Crystal	Symmetry	Method	DOS near E<sub>F</sub> (about ±0.2 eV) [states/eV per atom]	Average v<sub>F</sub> [10⁵ m/s]	Unscreened plasma energy averaged over polarisation directions [eV]	ab-plane unscreened plasma frequency [eV]	Drude plasma frequency for light polarized along c [eV]	(ρλ)_avg over directions [10⁻¹⁶ Ω m²]	experiment
AuAg	P4/nmm	r2SCAN	0.281	11.88	8.804	9.074	8.239	8.908	Au0.5Ag0.5 (alloy, Fm-3m): plasma energy 9.02 eV (film, Drude term of a Drude plus two-critical-point model)